We ran WC on Co2Fe (space group P-6m2, No. 187) and found that its magnetic moment is 1.27 μ_B/atom.

We ran TPSS on FeMn2Pd (space group P4/mmm, No. 123) and found that its magnetic moment is 1.98 μ_B/atom.

When O3-LiNiO2 is calculated with GGA-PBEsol, the magnetic moment is 0.25 μ_B/atom.

When FeNiPt2 (space group P3m1, No. 156) is calculated with GGA-PBEsol, the magnetic moment is 0.97 μ_B/atom.

We ran SCAN on MnNbPb2Si2 (space group C2/m, No. 12) and found that its magnetic moment is 0.58 μ_B/atom.

We ran GGA-PBEsol on CoNiPt2 (space group Pmmm, No. 47) ((100) plane strained biaxially by -1.5%) and found that its magnetic moment is 0.79 μ_B/atom.

We ran LAK on HfNb2TiO8 (space group Cmm2) (+4.5% biaxial strain in the (010) plane, other dimensions held) and found that its magnetic moment is 0.17 μ_B/atom.

When H4FeO2Cl2 (space group C2/m) is calculated with PBE+U, the magnetic moment is 0.44 μ_B/atom. Measurements on it find a saturation moment per atom of 0.4722 μB (in a saturating field, 4 K, static-field magnetization).

We ran HSE on Bi2FeAlO6 (space group R-3) and found that its magnetic moment is 0.50 μ_B/atom.

We ran LDA on Hf3Se8Te2V2 (space group P3m1, No. 156) and found that its magnetic moment is 0.15 μ_B/atom.

When CrO6Pb2Ti (space group P4/mmm, No. 123) (fixed Ca2TiCrO6 cell) is calculated with GGA-PBE, the magnetic moment is 0.20 μ_B/atom.

We ran GGA-PBEsol on Co3Cu3FeNb (space group P-4m2, No. 115) and found that its magnetic moment is 0.57 μ_B/atom.

We ran MS2 on a 2D form of Br3Ti and found that its magnetic moment is 0.25 μ_B/atom.

When CuInF4 (space group R-3m) is calculated with PBE+U, the magnetic moment is 0.00 μ_B/atom.

When lithiophilite (LiMnO4P) is calculated with PBE+U, the magnetic moment is 0.71 μ_B/atom.

When GdN (space group Fm-3m, No. 225) is calculated with LDA (VWN), the magnetic moment is 3.50 μ_B/atom. Measurements on it find a saturation moment per atom of 3.3 μB (0 K).

When CaHfIrO6Sr (space group I-4, No. 82) is calculated with GGA-PBE, the magnetic moment is 0.07 μ_B/atom.

When CoNi5O6 (space group P-3m1, No. 164) ((0001) plane strained biaxially by +2.4%) is calculated with AM05, the magnetic moment is 0.08 μ_B/atom.

We ran GGA-PBE on CdHgMn2 (space group Fm-3m, No. 225) ([111] axis strained uniaxially by -2.4%) and found that its magnetic moment is 0.00 μ_B/atom.

We ran GGA-PBE on CoMnNi3Pd3 (space group P4mm, No. 99) ([001] axis strained uniaxially by -2%) and found that its magnetic moment is 1.05 μ_B/atom.

We ran r²SCAN on hcp Tm (space group P63/mmc) (+3% biaxial strain in the (0001) plane) and found that its magnetic moment is 1.68 μ_B/atom. In the lab, unstrained Tm (P63/mmc) shows a saturation moment per atom of 7.14 μB (extrapolated to 0 K).

When rhombohedral Cr2Se3 ((0001) plane strained biaxially by +1.2%) is calculated with r²SCAN, the magnetic moment is 1.20 μ_B/atom.

We ran rSCAN on LaO3Ti (space group P3m1, No. 156) (fixed LaLuO3 cell) and found that its magnetic moment is 0.20 μ_B/atom. When unstrained LaO3Ti (phase not stated) is measured, the saturation moment per atom is 0.0014 μB (4.2 K, weak ferromagnet).

We ran r²SCAN on Ca2InNd (space group Fm-3m, No. 225) and found that its magnetic moment is 1.24 μ_B/atom.